DFT results

## AgPb$_3$BiTe$_5$ (silver lead bismuth telluride) (R3m)
hybrid DFT (HSE06) results
calculated least direct gap: 0.84 eV

## CsHg4P3 (Amm2)
hybrid DFT (HSE06) results
calculated least direct gap: 1.20 eV

## LiCa$_3$Ag$_2$P$_3$ (lithium calcium silver phosphide) (Amm2)
hybrid DFT (HSE06) results
calculated least direct gap: 1.18 eV

## InGa$_3$AsP$_3$ (Cm)
hybrid DFT (HSE06) results
calculated least direct gap: 1.55 eV

## La2ThO4Se (P4/mmm)
hybrid DFT (HSE06) results
calculated least direct gap: 3.52 eV

## trirutile-type magnesium bismuthate
hybrid DFT (HSE06) results
calculated least direct gap: 1.04 eV
measured: optical gap 1.8 eV (at an unstated temperature, on a degenerate n-type polycrystal)

## Ba$_3$(CN$_2$)Cl$_4$ (R$\bar{3}$m)
hybrid DFT (HSE06) results
calculated least direct gap: 4.15 eV

## La2OsI2 (R-3m)
hybrid DFT (HSE06) results
calculated least direct gap: 0.67 eV

## RaNiS$_2$ (radium nickel sulfide) (Cmcm)
r2SCAN+rVV10 results
calculated least direct gap: 0.18 eV

## CsBiF6 (R-3)
hybrid DFT (HSE06) results
calculated least direct gap: 5.57 eV

## half-Heusler ScNiBi
hybrid DFT (HSE06) results
calculated least direct gap: 1.30 eV

## PtO$_2$ (platinum(IV) oxide) (Pnma)
DFT (r2SCAN) results
calculated least direct gap: 1.55 eV

## monoclinic double perovskite strontium yttrium niobate
hybrid DFT (HSE06) results
calculated least direct gap: 4.92 eV
measured: band gap 3.9 eV (powder, diffuse reflectance)

## Sr$_3$NbON$_3$ (R3m)
r2SCAN+rVV10 results
calculated least direct gap: 2.18 eV

## BAsO$_3$ (Cc)
DFT (r2SCAN) results
calculated least direct gap: 5.44 eV

## Li2HgSnTe4 (I-4, No. 82)
hybrid DFT (HSE06) results
calculated least direct gap: 1.78 eV
density: 5.23 g/cm³
energy above competing phases: -16 meV/atom

## HfZrN$_2$Se (P$\bar{3}$m1)
DFT (r2SCAN) results
calculated least direct gap: 1.90 eV

## CdGa$_2$Te$_2$Cl$_4$ (P2/m)
r2SCAN+rVV10 results
calculated least direct gap: 2.68 eV

## dolomite-type SrSn(BO$_3$)$_2$
hybrid DFT (HSE06) results
calculated least direct gap: 6.33 eV
density: 4.51 g/cm³
energy above competing phases: -20 meV/atom

## tetragonal Rb$_2$KScF$_6$
DFT (r2SCAN) results
calculated least direct gap: 7.61 eV

## AgHg$_2$GaTe$_4$ (silver mercury gallium telluride) (Pm)
HSE06+D3 results
calculated least direct gap: 0.22 eV
density: 7.20 g/cm³
energy above competing phases: 31 meV/atom

## AcTaO$_4$ (actinium tantalum oxide) (C2/c)
hybrid DFT (HSE06) results
calculated least direct gap: 6.09 eV

## Na$_5$Li$_4$Ta$_3$S$_{12}$ (sodium lithium tantalum sulfide) (P2/c)
hybrid DFT (HSE06) results
calculated least direct gap: 2.66 eV
density: 3.86 g/cm³

## RbNa3HF3 (Pm-3m)
hybrid DFT (HSE06) results
calculated least direct gap: 6.21 eV